DFT results

With DFT-r2SCAN, we obtain for Ga$_3$AlInSb$_5$ (Cm) a mean distance from Al to its 4 nearest neighbours of 2.682 Å and a mean distance from Ga to its 4 nearest neighbours of 2.667 Å.
With AM05, we obtain for the v$_{Co}^{×}$ defect in ZnPd$_2$CoSc$_4$ (R-3m) (32-site supercell) a density of states within about 0.4 eV of the Fermi level of 0.758 states/eV per atom.
Calculations on a slab model of the (010) surface of BiNa$_2$Fr (thickness t ≈ 8 Å (ordered-cell indices), K substitution at the outermost Na sites) with DFT-r2SCAN yield a computed band gap of 0.21 eV.
With DFT-PBEsol, we obtain for Al$_2$Ag$_4$La (I4/mmm) a volume of 18.8 Å³ per atom.
With BEEF-vdW, we obtain for Sn$_3$ZnPt$_4$Ca$_2$ (C222) a density of states within about 0.4 eV of the Fermi level of 0.507 states/eV per atom.
With DFT (LDA), we obtain for the Sn$_{Sb}$ defect in In$_5$AsSb$_4$ (I-4) (substituted fraction x = 1/12) a computed gap between filled and empty levels of 0.000 eV.
With DFT-PBEsol, we obtain for the (101) face of Pd$_5$HfSc$_4$ (P4/mmm) (12.8 Å thin film) a surface energy of 1.85 J/m².
With DFT-HSE06, we obtain for Hg$_2$Fr$_8$AsP$_3$ (Pm) a mean distance from P to its nearest neighbour of 2.400 Å and a mean distance from As to its nearest neighbour of 2.501 Å.
With vdW-DF-C09, we obtain for the (001) surface of Cs2VF4 (I4/mmm) (7.3 Å film) (remark: not the ground state; doubtful: it includes the strain energy of another functional's geometry) a surface energy of 0.24 J/m².
Calculations on the (100) face of Sn$_5$AuSb$_4$ (I4/mmm) (4.2 Å thin film) with SG4 yield a work function of 4.35 eV.
With DFT-r2SCAN, we obtain for Au substituting for Zn in AgCuZnSnTe4 (I-4) (1 in 5) a lattice constant a of 6.246 Å, a lattice constant c of 12.46 Å, a mean distance from the doped site to its 4 nearest neighbours of 2.730 Å and a change in volume per atom of -0.080 %.
Calculations on Al3GaN4 (I-42m) with r²SCANh yield a computed band gap of 4.67 eV. In the lab, Al3GaN4 (alloy, P63mc) shows a band gap of 5.2 eV (film, doped, 295 K, photoluminescence).
Calculations on the (001) face of FeMnB$_3$ (Cmcm) (10.3 Å thin film) with DFT-HSE06 yield a work function of 5.00 eV.
Calculations on Cr substituting for Zr in Zr2Si (I4/mcm) (25% Cr) with PBEsol+DMFT yield a largest lasting moment of a d shell in the paramagnet of 2.737 μB and a largest instantaneous moment of a d shell of 3.287 μB.
Calculations on VHf$_2$S$_4$Te$_2$ (C2/m) with HSE06+D3(BJ) (remark: doubtful: it includes the strain energy of another functional's geometry) yield a formation energy of -1.28 eV per atom.
With DFT-r2SCAN, we obtain for the Sn$_{Hf}$ defect in Hf$_2$ScBa$_3$O$_9$ (P-3m1) (substituted fraction x = 1/4) (remark: doubtful: two programs disagree under PBEsol) a substitution energy of 5.71 eV.
Calculations on Al$_3$TiTa$_{11}$C$_9$ (Cm) (pair in the far arrangement) with PET-OMAD-S (machine-learned potential) yield an interaction energy of the pair (negative for attraction) of 0.213 eV.
With DFT (LDA), we obtain for the (110) face of TiHfSi$_4$ (F222) (4.2 Å thin film) a density of states within about 0.2 eV of the Fermi level of 0.445 states/eV per atom.
With DFT-HSE06, we obtain for GaLa$_4$Sb (C2/c) a density of states within about 0.4 eV of the Fermi level of 0.825 states/eV per atom.
Calculations on IrLaGe$_2$Si (I4mm) with DFT-PBEsol yield a lowest optical phonon at the zone centre (negative if imaginary) of 101.5 cm⁻¹.
Calculations on the (100) face of AuV$_8$ (I4/mmm) (13.3 Å thin film) with DFT-HSE06 (remark: doubtful: it includes the strain energy of another functional's geometry) yield a surface energy of 2.98 J/m².
With DFT (LDA), we obtain for Pt substituting for Ir in W3Mo3RuIr (R3) (1 in 4) (remark: doubtful: it includes the strain energy of another functional's geometry) a substitution energy of 0.11 eV.
Calculations on the (100) surface of D022 NbAl3 (I4/mmm) (3.8 Å film) with vdW-DF-cx yield a density of states within about 0.2 eV of the Fermi level of 0.933 states/eV per atom.
With DFT-HSE06, we obtain for ScZnMgAs$_2$ (P3m1) a density of states within about 0.4 eV of the Fermi level of 0.358 states/eV per atom.
With DFT-PBEsol, we obtain for the (010) face of AlCuNi (Cmcm) (17.6 Å thin film) a surface energy of 2.15 J/m².
With r²SCANh, we obtain for HgZn2Se2Te (P3m1) a computed widest gap near the Fermi level of 0.930 eV and a computed gap between filled and empty levels of 0.930 eV.
Calculations on Au2Ga5 (C2/c) with DFT-r2SCAN yield a lowest optical phonon at the zone centre (negative if imaginary) of -28.99 cm⁻¹.
Calculations on the (001) face of Al$_3$Co$_2$ (I4/mmm) (14.1 Å thin film) with HISS (remark: doubtful: it includes the strain energy of another functional's geometry) yield a surface energy of 1.30 J/m².
Calculations on the v$_{Ga}^{×}$ defect (site 5 of 5) in AlGa$_5$NP$_5$ (Pm) (24-site supercell) with DFT-PBEsol yield a computed gap between filled and empty levels of 0.000 eV.
With HSE06+D3, we obtain for HfSnPtSe6 (Cm) a computed band gap of 1.58 eV.
Calculations on Pd$_9$Y$_2$Te (P4/mmm) with DFT-PBEsol yield a density of states within about 0.4 eV of the Fermi level of 0.524 states/eV per atom.
With DFT-r2SCAN, we obtain for the (110) face of Al$_5$NiFe$_4$ (P4/mmm) (4.0 Å thin film) a density of states within about 0.2 eV of the Fermi level of 0.533 states/eV per atom, a spin polarisation near the Fermi level of -34.72 % and a largest spin moment on one atom of 2.747 μB.